Computed values

Compound; Space group; System; Functional; Remark; Result; observed
WMoO6; P21, no. 4; shear strain of +2.25% between the [100] and [010] directions; PBEsol; -; "total energy per atom referenced to zero strain 1.169 meV/atom; shear stress τ 1.265 GPa"; -
Ge4S2SeTe; -; ultrathin sheet; PBE; -; IP 4.5 eV; -
GaP; -; -; PBE; -; atomic volume 21 Å^3/atom; volume 20.24 Å³/atom (diffraction)
beta-Si3N4; P63/m; started as P63; LDA; -; ε∞ (isotropic average) 4.301; electronic permittivity 4
thortveitite-type In2Ge2O7; C2/m; at 7.5 GPa; PBEsol+D3(BJ); -; theoretical bandgap energy 2.1 eV; In2Ge2O7 (C2/m) at ambient pressure: band gap 4.43 eV
Hf3ZrO8; P-42m; +0.5% biaxial strain in the (001) plane; PET-MAD-S 1.6 (machine-learned potential); -; atomic volume 11 Å^3/atom; -
Ba2TiPbO6; Amm2, no. 38; -; MACE-MPA-0 (machine-learned potential); -; "modulus of rigidity (Hill average) 48.26 GPa; E_VRH 121.5 GPa; polycrystalline Poisson's ratio ν (Hill average) 0.259; polycrystalline longitudinal elastic wave velocity vl 4.674 km/s; polycrystalline shear wave velocity 2.665 km/s; Debye temperature ΘD from the average sound velocity 355.3 K"; -
Cd2AsI; R3m, no. 160; -; PBE+D3(BJ); -; atomic volume 33 Å^3/atom; -
Sc4InN5; R-3m, no. 166; +1.5% axial strain along [11-20] at fixed cross-section; PBEsol; -; "hole effective mass mh* harmonically averaged over directions 0.394 m_e; total energy per atom referenced to zero strain 3.071 meV/atom; uniaxial stress σ (positive in tension) 5.945 GPa"; -
BaCaNb2O6; P4/mmm, no. 123; ε_biax = -3% in the (001) plane; PET-OMat-S (machine-learned potential); -; atomic volume 13 Å^3/atom; -
Hf3NbN4; R-3m, no. 166; ε_biax = -2% in the (0001) plane; PBE; -; lattice strain Δd/d0 of the (0001) planes 1.894 %; -
BiAs; F-43m, no. 216; -; HSEsol; -; theoretical bandgap energy 0.0 eV; -
ZnGeN2; R-3m, no. 166; -; PBEsol; -; compression modulus 216 GPa; -
ZrGeSi2O8; Cmm2, no. 35; -; HSE06@PBE; -; theoretical bandgap energy 4.4 eV; -
BaSrMn2O6; P-6m2; +2.4% uniaxial strain along [1-100]; r2SCAN; not the ground state; magnetization M 0.6 μ_B/atom; -
VSiCSn; P3m1, no. 156; -; MS2; -; magnetization M 0.8 μ_B/atom; -